Simulation summary

Task: estimate the DFT (r2SCAN) result for the (010) face of LiFeAl2O6 (lithium iron aluminum oxide) (C2/m) (d_slab = 4.2 Å) (remark: not the ground state).
Answer: maximum site-projected spin moment 2.703 Bohr magnetons

Task: estimate the SCAN+rVV10 result for the (001) face of K2HgCl4 (potassium mercury chloride) (C2/m) (d_slab = 13.8 Å).
Answer: ionization energy 6.24 eV

Task: estimate the r2SCAN+D3(BJ) result for Si substituting for P (site 1 of 2) in Ba3In2P4 (C2/c) (1 in 16).
Answer: total magnetic moment per cell 1 Bohr magnetons and maximum site-projected spin moment 0.345 Bohr magnetons

Task: estimate the TM result for a sheet of alpha-ZrNCl (Pmmn) (1 layer).
Answer: hole effective mass (harmonic mean over directions) 0.470 m_e

Task: estimate the hybrid DFT (HSE06) result for Ca3Zn11 intermetallic (Immm).
Answer: E_form -0.22 eV atom⁻¹

Task: estimate the DFT (r2SCAN) result for the (110) face of La4PdAg3 intermetallic (P4/mmm) (d_slab = 10.6 Å) (remark: doubtful).
Answer: density of states N(E) averaged over approximately EF ± 0.2 eV 0.916 states/eV per atom

Q: What does DFT-LDA give for wolframite-type FeVO4 (P2/c) (remark: not the ground state)?
A: The maximum site-projected spin moment is 3.482 Bohr magnetons.
When FeVO4 (P-1) is measured, the ordered moment is 4.51 μB (for Fe, the largest of three sites, along the ellipse's major axis, at 2 K, by neutron diffraction).

Task: estimate the PET-OMat-S (machine-learned potential) result for the (110) face of Mn3Fe3Ni4 intermetallic (P4/mmm) (d_slab = 6.9 Å).
Answer: specific surface energy 2.33 J/m^2

Task: estimate the hybrid DFT (HSE06) result for the (100) face of Pt5Ag6 intermetallic (C2/m) (d_slab = 9.1 Å).
Answer: density of states N(E) averaged over approximately EF ± 0.2 eV 0.369 states/eV per atom

Q: What does vdW-DF2 give for a two-dimensional (2D) nanosheet of NbCr2Se6 (niobium chromium selenide) (C2/m) (1 ML) (remark: doubtful)?
A: The electron work function is 5.76 eV.

Task: estimate the DFT-LDA result for V3S4 (P63/m).
Answer: calculated energy band gap 0.00 eV

Task: estimate the hybrid DFT (HSE06) result for Co3Pd5Ni2 intermetallic (P3m1) (remark: doubtful: the cell isn't fully relaxed).
Answer: density of states N(E) averaged over approximately EF ± 0.4 eV 0.454 states/eV per atom, spin polarization near EF -44.16 % and maximum site-projected spin moment 2.351 Bohr magnetons

Task: estimate the hybrid DFT (HSE06) result for MgZn2SSe2 (100) (I-4m2) (d_slab = 9.9 Å).
Answer: E_vac − E_CBM 3.37 eV

Task: estimate the hybrid DFT (HSE06) result for Y substituting for Bi in La2BiO2 (I4/mmm) (1 in 5).
Answer: density of states N(E) averaged over approximately EF ± 0.4 eV 0.142 states/eV per atom

Q: What does r2SCAN+SOC give for the Pd_Hf⁰ defect in Hf3PdNiAuAl3 (P3) (27 atoms per supercell)?
A: The density of states N(E) averaged over approximately EF ± 0.4 eV is 0.522 states/eV per atom.

Task: estimate the DFT (PBEsol) result for the Cd_Ga defect in Mg5GaSn intermetallic (P4/mmm) (1-in-8 replacement) (remark: doubtful).
Answer: density of states N(E) averaged over approximately EF ± 0.4 eV 0.292 states/eV per atom

Q: What does hybrid DFT (HSE06) give for the (100) face of In3GaAlSb5 (indium gallium aluminum antimonide) (Imm2) (d_slab = 6.8 Å)?
A: The mean nearest-neighbor separation is 2.739 Å, the vertical distance between the film's topmost and bottommost nuclei is 5.176 Å and the minimum atomic pair distance r_min is 2.659 Å.

Q: What does TASK give for the Au_Ca defect in pyrochlore calcium pyrotantalate (1-in-8 replacement)?
A: The total magnetic moment per cell is 1 Bohr magnetons and the maximum site-projected spin moment is 0.596 Bohr magnetons.

Q: What does WC give for the (11-20) face of NbMoN (niobium molybdenum nitride) (P3m1) (d_slab = 6.2 Å)?
A: The calculated energy band gap is 0.00 eV.

Task: estimate the r2SCAN+rVV10 result for the Bi_Sn defect in Ta3Sn intermetallic (P4/mmm) (1-in-8 replacement).
Answer: density of states N(E) averaged over approximately EF ± 0.4 eV 0.654 states/eV per atom

Task: estimate the LMBJ result for the In_Ga⁰ defect in MgInGaO4 (magnesium indium gallium oxide) (Imma) (28 atoms per supercell).
Answer: calculated maximum bandgap in the neighbourhood of the Fermi energy 4.224 eV and calculated energy gap between occupied and unoccupied states 4.224 eV

Task: estimate the DFT (r2SCAN) result for the Cu_Ni defect (5-fold site) in Y2CoNi3As4 (yttrium cobalt nickel arsenide) (C222) (1-in-9 replacement).
Answer: unit-cell parameter a 5.793 Å, b lattice parameter 5.805 Å, c 9.531 Å, avg. dopant–NN distance (5 neighbors) 2.418 Å and volume change per atom 0.748 %

Task: estimate the DFT (r2SCAN) result for the Li_Mg defect in Rb2NaMgF6 (rubidium sodium magnesium fluoride) (Fm-3m) (1-in-4 replacement).
Answer: density of states N(E) averaged over approximately EF ± 0.4 eV 1.536 states/eV per atom

Task: estimate the DFT (r2SCAN) result for Sr2Ca3IrPd intermetallic (P-1).
Answer: mean nearest-neighbour (NN) distance of palladium for a coordination number of 9 3.252 Å